Compound  Space group  System  Theory  Remark  Result  measured
trigonal Ga4TeS3  P3m1, trigonal  neutral antisite Te on the S sublattice (site 1 of 3), 32-atom supercell  LDA  -  calculated energy gap between occupied and unoccupied states 0.070 eV  -
monoclinic Ti12FeCo3  C2/m, monoclinic  -  r2SCAN  -  formation energy from the elements -0.1 eV/atom  -
orthorhombic Zn3In2Ge3N8  Cmm2, orthorhombic  neutral In vacancy (site 2 of 2), 32-atom supercell  BEEF-vdW  -  mean density of states in a window of roughly ±0.4 eV centred on EF 0.244 states/eV per atom  -
rhombohedral LaIrNi2(11-20)  R3m, rhombohedral  8.4 Å slab  PET-OMat-S (machine-learned potential)  -  surface energy per unit area 1.5 J/m2  -
indium vanadate-I  -  Hf-on-In substitution (site 2 of 2), 1 out of 4  PBEsol  -  substitution energy E_sub -4.5 eV  -
TiNb3Mo4  Pmmm  V substituting for Nb (site 1 of 2), 1 in 12  r2SCAN  -  mean density of states in a window of roughly ±0.4 eV centred on EF 0.949 states/eV per atom  -
Sn2Ge5Se3Te4  P1  neutral Sn vacancy (next to 2 Se and 4 Te), 28-atom cell, from the pure elements  WC  doubtful: it includes the strain energy of another functional's geometry  energy of formation 1.4 eV  -
B2 NiMn  -  Pb-on-Mn substitution, 1 out of 16  r2SCAN+rVV10  -  mean density of states in a window of roughly ±0.4 eV centred on EF 0.518 states/eV per atom; spin polarisation in the vicinity of the Fermi level -41.82 %; net spin magnetic moment per cell 72.06 μ_B; largest on-site spin moment 3.890 μ_B  -
cubic Cs2RbGaF6  Fm-3m, cubic  neutral antisite Rb on the Cs sublattice, 40-atom supercell  r2SCAN  -  average outward displacement of the defect's nearest neighbors -0.035 Å; largest atomic shift in the host crystal 0.037 Å  -
hexagonal Ti5Si3O  P63/mcm, hexagonal  neutral interstitial N, 36-atom supercell  LDA  -  mean density of states in a window of roughly ±0.4 eV centred on EF 0.530 states/eV per atom  -
orthorhombic CaZrO3  Pnma  C substituting for O (3-fold site), 1 in 24  r2SCAN+rVV10  -  net spin magnetic moment per cell 2 μ_B; largest on-site spin moment 1.175 μ_B  -
rhombohedral TlCu2InCl6  R-3, rhombohedral  Al-on-In substitution, 1 out of 4  HSE06  -  calculated maximum bandgap in the neighbourhood of the Fermi energy 2.888 eV; calculated energy gap between occupied and unoccupied states 2.888 eV  -
Hf3GaC  Cmcm  -  PET-OMat-S (machine-learned potential)  -  Hill-averaged shear modulus GH 92.14 GPa; Young's modulus (Voigt–Reuss–Hill average) 228.4 GPa; VRH Poisson's ratio 0.239  -
1T-HfTe2  P-3m1  Sn substituting for Te, 1 in 18  HSE06+D3(BJ)  -  mean density of states in a window of roughly ±0.4 eV centred on EF 0.245 states/eV per atom  -
2H-niobium diselenide  -  P-on-Se substitution, 1 out of 16  rev-vdW-DF2  -  substitution energy E_sub 1.1 eV  -
V2ZnN  P63/mmc  (10-10) surface, 12.4 Å film  HISS  -  mean density of states in a window of roughly ±0.2 eV centred on EF 0.390 states/eV per atom  -
tetragonal Sr2Zn4AlSn3  P-4m2, tetragonal  Y-on-Sr substitution, 1 out of 8  PBEsol  -  substitution energy E_sub 0.4 eV  -
monoclinic Cs2TeO2F4(0 1 0)  C2/m, monoclinic  12.5 Å slab  r2SCAN  -  VBM depth below vacuum 6.3 eV  -
monoclinic LiFeSi2O6  C2/c, monoclinic  -  HSE06  not the ground state  volume 11 Å3/atom  volume = 10.42 Å³/atom (diffraction)
tetragonal Ti2TaMn(1 1 0)  P4/mmm, tetragonal  4.2 Å slab  r2SCAN  -  work function 4.3 eV  -
triclinic Rb2TeSeS4  P1, triclinic  -  PBEsol  -  effective mass of electrons 0.87 mₑ  -
Pb7S6Se  R-3  neutral S-on-Pb antisite (next to 5 S and 1 Se), 28-atom cell  r2SCAN  -  calculated maximum bandgap in the neighbourhood of the Fermi energy 0.562 eV; calculated energy gap between occupied and unoccupied states 0.562 eV  -
rhombohedral InGa3Se3S  R3m, rhombohedral  Cd-on-Ga substitution (next to 1 Ga and 3 S), 1 out of 12  rVV10  -  substitution energy E_sub 0.6 eV  -
SrBi2O4  C2/m  K substituting for Sr, 1 in 4  LDA  doubtful: it includes the strain energy of another functional's geometry  substitution energy E_sub 4.7 eV  -
orthorhombic IrRh3(1 1 0)  Pmmm, orthorhombic  6.6 Å slab  r2SCAN+SOC  -  mean density of states in a window of roughly ±0.2 eV centred on EF 1.469 states/eV per atom  -
hexagonal NiZn2Al6(10-10)  P-62m, hexagonal  6.0 Å slab  r2SCAN  -  work function 4.5 eV  -
trigonal Sr3Fe3Si2NbO14  P321, trigonal  Al-on-Si substitution, 1 out of 6  HSE06  not the ground state  substitution energy E_sub 3.4 eV  -
orthorhombic TaNb3Pd8  Immm, orthorhombic  -  r2SCAN  -  B0 212 GPa  -
monoclinic Bi6O3GeS5  Cm, monoclinic  distant dopant pair  PET-OMat-S (machine-learned potential)  doubtful: it includes the strain energy of another functional's geometry  pair interaction energy E_int (negative values indicate attraction) -0.929 eV  -
orthorhombic barium trisulfide  P21212, orthorhombic  La-on-Ba substitution (10-fold site), 1 out of 8  PBEsol+D3(BJ)  doubtful: the moment doesn't fit the electron count, so bands are partly filled on this k-mesh  net spin magnetic moment per cell 0.741 μ_B; largest on-site spin moment 0.086 μ_B  -
trigonal CdHgTe2  P3m1, trigonal  neutral antisite Cd on the Te sublattice (site 6 of 6), 36-atom supercell  BEEF-vdW  doubtful  net spin magnetic moment per cell 0.438 μ_B; largest on-site spin moment 0.045 μ_B  -
YScTi2O7  C2  -  revPBE0  -  calculated maximum bandgap in the neighbourhood of the Fermi energy 6.256 eV; calculated energy gap between occupied and unoccupied states 6.256 eV  -